Computed values

| Crystal | Symmetry | experiment | Method | Remark | Computed energy gap [eV] |
|---|---|---|---|---|---|
| MgCaTeSe | P6₃mc | - | HSE06 hybrid DFT | - | 2.5 |
| Li2HfGeO5 | P4/nmm | - | HSE06 hybrid DFT | - | 6.1 |
| WNb₂Ti₃O₁₄ | C2/m | - | HSE06 hybrid DFT | - | 2.8 |
| ordered Hf₀.₅Zr₀.₅O₂ | Pc | - | HSE06 hybrid DFT | - | 5.7 |
| ordered Na₀.₅Li₀.₅ScHf₂S₆ | Cm | - | HSE06 hybrid DFT | - | 2.2 |
| Hg₂W₆V₃Ti | P4/nmm | - | r2SCAN meta-GGA | - | 0.0 |
| AlCo₂Sc | Fm3̄m | - | HSE06 hybrid DFT | - | 0.0 |
| CuPt-type GaSb₀.₅As₀.₅ | - | GaSb0.5As0.5 (alloy, F-43m): band gap 0.81 eV | HSE06 hybrid DFT | - | 0.0 |
| BaInI3 | Pnma | - | HSE06 hybrid DFT | - | 3.7 |
| Sr₄As₂Se | I4̄2d | - | HSE06 hybrid DFT | - | 2.1 |
| orthorhombic Ti₂La₂O₇ | Cmc2₁ | Ti2La2O7 (monoclinic perovskite, P21): band gap 3.8 eV | HSE06 hybrid DFT | - | 4.5 |
| Sn2SiSe4 | P212121 | - | HSE06 hybrid DFT | - | 2.0 |
| majindeite (Mo₃Mg₂O₈) | - | - | r2SCAN+rVV10 | - | 2.0 |
| YbPm₃₁N₃₁S | P1̄ | - | HSEsol | 4f levels left out | 0.0 |
| Al₃IrTa₂ | P6₃/mmc | - | r2SCAN meta-GGA | - | 0.0 |
| Si25C23 | P3m1 | - | DD-r2SCANH | - | 2.0 |
| Sc2S3-type Lu₂Se₃ | - | - | HSE06 hybrid DFT | - | 2.1 |
| BiSbO₃ | P2₁/c | - | r2SCANh | - | 3.6 |
| LaTl₂Cl₅ | Pnma | - | HSE06 hybrid DFT | - | 4.3 |
| Y₂Ca₃GeS₄ | Cm | - | HSE06 hybrid DFT | - | 0.7 |
| SnPm₃₀N₃₀S | R3̄ | - | HSEsol | 4f levels left out | 0.0 |
| SiO₂ | P1̄ | SiO2 (quartz, P3121): band gap 9.0 eV (approximate) | HSE06 hybrid DFT | - | 7.4 |
| In₄GeTe₄ | Pa3̄ | - | r2SCAN+rVV10 | - | 0.8 |
| alpha-ThSi2-type LaSi₂ | - | band gap 0 eV (a metal, no gap) | r2SCAN meta-GGA | - | 0.0 |